Calculated properties

We ran AM05 on AlCo5IrMo [Amm2] (remark: doubtful: it includes the strain energy of another functional's geometry) and found that its formation energy from the elements is -0.12 eV atom⁻¹.

We ran SCAN on Hg2Sn2SeTe3 [C2/m] (remark: doubtful: it includes the strain energy of another functional's geometry) and found that its formation energy from the elements is -0.16 eV atom⁻¹.

We ran SevenNet-l3i5 (machine-learned potential) on UCuGa [P-62m] (remark: doubtful: it relaxed to a cell whose proportions differ from the given one's by over 8%; without LO-TO splitting) and found that its highest optical phonon frequency at Γ is 291 cm^-1.

We ran DFT-PBEsol on iodide of Millon's base (Hg2IN) (remark: doubtful) and found that its mean high-frequency relative permittivity is 6.669 and its orientationally averaged refractive index in the long-wavelength limit is 2.583.

We ran DFT-r2SCAN on Cd2Hg4S3Se3 [P1] (+2% biaxial strain in the (010) plane) and found that its computed electronic band gap is 0.00 eV.

We ran DFT-HSE06 on R-Nb2O5 [C2/m] (+0.75% biaxial strain in the (100) plane) and found that its computed direct gap Eg,dir is 4.591 eV and its hole effective mass mh* harmonically averaged over directions is 1.887 m_e. When unstrained Nb2O5 (orthorhombic, Pbam) is measured, the band gap is 3.5 eV.

We ran DFT-r2SCAN on Au2GeO4Sr [I222] (-3% uniaxial strain along [010], other dimensions held) and found that its computed direct gap Eg,dir is 1.257 eV.

We ran DFT-HSE06 on ilmenite-type LiNbO3 (+0.75% uniaxial strain along [1-100]) (remark: doubtful) and found that its average electron effective mass is 2.17 m_e.

When Ba2CdSeO6 [Fm-3m] is calculated with DFT-r2SCAN, the lowest ω_opt(Γ) (< 0 if imaginary) is 72.78 cm^-1.

When CaLaSe2 [P4/mmm] (-1.5% biaxial strain in the (001) plane) is calculated with DFT-HSE06, the density of states within about 0.2 eV of the Fermi energy is 0.248 states/eV per atom, the avg. Fermi velocity vF is 9.027 10⁵ m/s, the strain energy per atom is 6.884 meV/atom and the average in-plane stress (tensile positive) is -2.814 GPa.

We ran DFT-HSE06 on Cd3Mg2S3Se2 [Imm2] (+1% uniaxial strain along [001], other dimensions held) and found that its ⟨dNN⟩ is 2.538 Å, its shortest Cd–neighbor distance in the first coordination shell is 2.562 Å and its distance from Cd to its farthest first-shell neighbor is 2.651 Å.

We ran DFT-HSE06 on Au2Ba2HfS5 [C2/m] and found that its computed electronic band gap is 0.58 eV.

When CCa2Fe2Ge2 [C2/m] is calculated with DFT-r2SCAN (remark: doubtful: it includes the strain energy of another functional's geometry), the formation energy from the elements is -0.29 eV atom⁻¹.

When Pb3MoO6 [C2/m] is calculated with DFT-r2SCAN, the computed electronic band gap is 1.18 eV.

When MnN [I4/mmm] (+1% biaxial strain in the (100) plane) is calculated with DFT-HSE06, the density of states within about 0.4 eV of the Fermi energy is 0.206 states/eV per atom and the highest spin moment of any atom is 3.600 μB. Measurements on unstrained MnN (theta-MnN, tetragonally distorted NaCl type, I4/mmm) find an ordered moment of 3.3 μB (for Mn, 300 K, neutron powder diffraction).

When Sb6ScY5 [C2/m] is calculated with DFT-r2SCAN, the formation energy from the elements is -1.35 eV atom⁻¹.

When Mo2Zr5 [I4/mmm] is calculated with DFT-HSE06, the computed electronic band gap is 0.00 eV.

When Ba2NbO6Tl [C2/m] is calculated with MACE-MPA-0 (machine-learned potential), the compression modulus is 115 GPa.

When AlScSnZn [Pmmm] is calculated with DFT (LDA), the compression modulus is 87 GPa.

We ran DFT-r2SCAN on NbP2Ta [P3m1] and found that its density of states within about 0.2 eV of the Fermi energy is 0.536 states/eV per atom.

When Mo3Te8W [Imm2] (-2.4% uniaxial strain along [100]) is calculated with DFT (LDA) (remark: doubtful), the hole effective mass mh* harmonically averaged over directions is 0.646 m_e.

When Sr2AlNbO6 [P4/mmm] (+1% uniaxial strain along [001]) is calculated with DFT-PBEsol, the strain energy per atom is 0.843 meV/atom and the longitudinal stress in uniaxial tension (+) or compression (−) is 2.328 GPa.

We ran HSE06+D3(BJ) on C6H8N2O2Te [P2_1/c] and found that its computed electronic band gap is 2.63 eV.

We ran DFT-r2SCAN on TaPd2Ni [I4/mmm] (remark: without LO-TO splitting) and found that its highest optical phonon frequency at Γ is 240 cm^-1.